DFT results

When K2SeO [P6_3mc, #186] is calculated with TPSS (remark: doubtful: it includes the strain energy of another functional's geometry), the E_f is -0.96 eV atom⁻¹. When zinc-blende AlSb (-2.4% isotropic strain within the (001) plane) is calculated with PET-MAD-S 1.6+D3(BJ) (machine-learned potential), the energy relative to the unstrained structure is 7.572 meV per atom and the mean biaxial stress (tension positive) is -1.821 GPa. In the lab, ScN (Fm-3m) shows a bulk modulus of 221 GPa (powder, synchrotron XRD in a diamond anvil cell to 53.9 GPa). We ran AM05 on the scandium nitride ScN [Fm-3m, #225] (using the NbN cell parameters) and found that its B_0 is 266 GPa. We ran revPBE on LaYAl2O6 [R32] (+1.2% uniaxial strain along [0001]) and found that its average electron effective mass is 1.31 mₑ. We ran optB88-vdW on ordered Mo0.5W0.5S2 [P-6m2, #187] (+1% isotropic strain within the (0001) plane) and found that its average volume per atom is 18.8 Å³/atom. When Ga2S2Te [I4_1md, #109] (pressure: 4 GPa) is calculated with PBE+D3 (remark: without LO-TO splitting), the highest Γ-point phonon frequency is 410 cm-1. When the lead strontium tin oxide PbSrSn2O6 [Fm-3m, #225] is calculated with r2SCAN meta-GGA, the average electron effective mass is 0.25 mₑ. We ran GGA-PBE on ordered Ir2Si0.5Ge0.5 [P-6m2, #187] and found that its average DOS within approximately ±0.2 eV of the Fermi level is 0.489 states/eV per atom. We ran GGA-PBE on the iridium platinum palladium silicide IrPt2PdSi4 [Pm, #6] (+1.5% [001] uniaxial strain) and found that its lattice parameter a is 5.550 Å, its unit-cell parameter b is 3.554 Å, its unit cell dimension c is 6.128 Å, its ρ is 11.01 g/cm^3, its ⟨d_NN⟩ is 2.429 Å and its shortest Ir–X distance (X in the first shell) is 2.421 Å. We ran GGA-PBE on ordered AlP0.75As0.25 [P-4m2, #115] (+0.75% isotropic strain within the (001) plane) (remark: without LO-TO splitting) and found that its highest Γ-point phonon frequency is 445 cm-1. When ordered GaP0.75As0.25 [P-4m2, #115] (-2.4% biaxial strain parallel to (001), zero out-of-plane strain) is calculated with GFN1-xTB (tight binding) (remark: without LO-TO splitting), the highest Γ-point phonon frequency is 364 cm-1. We ran PET-OMat-S (machine-learned potential) on the chromium titanium tungsten nitride CrTiWN3 [P-3m1, #164] and found that its min. optical phonon freq. at Γ (imag. as negative) is 59.64 cm-1. When the calcium zinc oxide Ca2Zn3O5 [R3m, #160] is calculated with MACE-MPA-0 (machine-learned potential), the B_0 is 94 GPa. When Ga6P3As2Sb [P3m1] is calculated with GFN1-xTB (tight binding), the second-order elastic constant C44 is 24.46 GPa, the Poisson's ratio ν_H in the Hill approximation is 0.300, the empirically estimated Vickers hardness is 4.365 GPa, the longitudinal wave velocity of the polycrystalline aggregate is 4.739 km/s, the transverse wave speed c_T in a polycrystalline solid is 2.530 km/s and the Debye characteristic temperature from elastic data is 291.8 K. We ran rev-vdW-DF2 on Pd3P2S8 [P-3m1, #164] (+1.5% [1-100] uniaxial strain) and found that its hole eff. mass (directional harmonic avg.) is 1.267 mₑ, its energy relative to the unstrained structure is 0.326 meV per atom and its uniaxial normal stress (compression negative) is 0.297 GPa. We ran SevenNet-0 (machine-learned potential) on MgCdZn6S8 [P-42m] and found that its B_0 is 66 GPa. When the hafnium zirconium titanium nitride HfZrTi2N4 [Pmm2, #25] is calculated with PW91, the average DOS within approximately ±0.2 eV of the Fermi level is 0.276 states/eV per atom. When Ge3Hf3N8 [Pm] is calculated with PBE0@PBE, the theoretical energy gap is 3.66 eV. When alpha-GeSe is calculated with r2SCAN meta-GGA, the hole eff. mass (directional harmonic avg.) is 0.365 mₑ. We ran PBE+rVV10L on the hafnium zirconium nitride HfZr2N3 [C2/m, #12] and found that its average DOS within approximately ±0.4 eV of the Fermi level is 0.307 states/eV per atom. When Rb4Si2GeCS2 [Cm, #8] (+2.4% [100] uniaxial strain) is calculated with GLLB-SC, the average electron effective mass is 0.84 mₑ. When the zirconium selenide ZrSe2 [P-3m1, #164] is calculated with rev-vdW-DF2, the B_0 is 34 GPa. Experiment gives FeF2 (P42/mnm) an ordered moment of 4 μB (for Fe, 23 K). We ran PBE+U on rutile FeF2 [P42/mnm] and found that its maximum local spin moment is 3.799 Bohr magnetons. When the lead hafnium titanium oxide Pb2HfTiO6 [P4/mmm, #123] is calculated with DFT-LDA, the hole eff. mass (directional harmonic avg.) is 0.430 mₑ.